r2SCAN+rVV10, from the optical spectrum gives Mg5Hg4Sb (space group P4/mmm) a conduction-electron plasma energy of 8.36 eV. r2SCAN+rVV10 gives LuIn4P5S20 (space group C2) a density ρ of 3.28 g/cc, a decomposition energy (negative if stable) of 35 meV per atom and a cohesive energy of the solid of 3.74 eV per atom. r2SCAN gives Ba2Sr3Zn7 (space group P-62m) a solar absorptance of a flat surface of 34 %, a LSPR quality factor −ε′/ε″ (λ = 633 nm) of 1.29, a spectral reflectance at 633 nm of 74 %, a luminous transmittance in daylight (10 nm film) of 46 % and a reflectance difference between polarizations at 633 nm of 11 points. r2SCAN predicts that 2H-tantalum ditelluride has a formation energy per atom of -0.41 eV per atom. r2SCAN predicts that SmCo2Be2 (space group I4/mmm) has a density ρ of 7.03 g/cc, a decomposition energy (negative if stable) of 108 meV per atom and a D(E_F) of 0.41 per eV per atom. In experiments on Cu2CdGeS4 (Pmn21), the volume is 19.85 Å³/atom (diffraction). r2SCAN predicts that kesterite copper cadmium germanium sulfide (space group I-4) has a volume per atom of 19.8 Å³ per atom. r2SCAN gives post-perovskite calcium iridate a density ρ of 8.24 g/cc, a decomposition energy (negative if stable) of -2 meV per atom, a cohesive energy of the solid of 5.45 eV per atom and a D(E_F) of 0.24 per eV per atom. r2SCAN gives TlLaCd2Se4 (space group P-3m1) a density ρ of 5.96 g/cc, a decomposition energy (negative if stable) of 43 meV per atom and a cohesive energy of the solid of 3.46 eV per atom. As measured, Cu2HgGeS4 (I-42m) has a volume of 19.84 Å³/atom (diffraction). r2SCAN+rVV10 gives stannite Cu2HgGeS4 a volume per atom of 19.6 Å³ per atom. r2SCAN predicts that CuSiAsS (space group R3m) has a calculated smallest direct band-gap energy E_g,dir of 0.62 eV. r2SCAN predicts that Hg2Sb4O5Br4 (space group C2/c) has a calculated Kane energy parameter of the lowest vertical band-to-band transition of 1.17 eV. PBE predicts that Cs4PbSe3 (space group Cm) has a volume per atom of 49.4 Å³ per atom. isotropic Eliashberg theory in PBEsol predicts that LaYRh6H2 (space group Fm-3m) has a superconducting critical temperature T_c from the isotropic Eliashberg equations of 0.5 K. the Bethe-Salpeter equation (on r2SCAN's bands) predicts that α-MgCl2 (space group R-3m) has a BSE binding energy of the lowest singlet exciton of 0.680 eV, a first bright exciton energy above S_1 of 0.000 meV, a first bright exciton's total oscillator strength of 2.66 per nm³ and an exciton singlet–triplet splitting of 231.0 meV. r2SCAN predicts that LiZnIn (space group P-6m2) has a density ρ of 5.45 g/cc, a cohesive energy of the solid of 2.01 eV per atom and a D(E_F) of 0.238 per eV per atom. isotropic Eliashberg theory in PBEsol predicts that Ta3GaB4 (space group P-6m2) has a superconducting critical temperature T_c from the isotropic Eliashberg equations of 0.4 K. r2SCAN, averaged at 300 K predicts that K2TiTeO6 (space group Fm-3m) has an average hole effective mass of 1.86 m₀. the Bethe-Salpeter equation (on r2SCAN's bands) predicts that Li5NbO5 (space group C2/m) has a first bright exciton's total oscillator strength of 0.46 per nm³, an exciton singlet–triplet splitting of 150.4 meV, a BSE binding energy of the lowest singlet exciton of 1.142 eV and a first bright exciton energy above S_1 of 87 meV. r2SCAN+rVV10, from the optical spectrum predicts that AgTaNbS4 (space group P3m1) has a conduction-electron plasma energy of 2.44 eV. HSE06 predicts that Th2N2Se (space group P63/mmc) has a volume per atom of 20.2 Å³ per atom. optB86b-vdW predicts that Pb3Se2Br2 (space group R-3m) has a volume per atom of 31.7 Å³ per atom. PBEsol against the same mixture predicts that K3CuMo2O8 (space group C2/c) (compare: mixture) has an E(compound) − E(competing-phase mixture) in PBEsol of 58 meV per atom. r2SCAN+rVV10 gives Li6Ca5In4Cl20 (space group P-3) a formation energy per atom of -2.12 eV per atom. r2SCAN, of the electrons alone, at long wavelengths gives NaTbSiO4 (space group Pnma) a refractive index n of 1.701 and a birefringence of 0.048.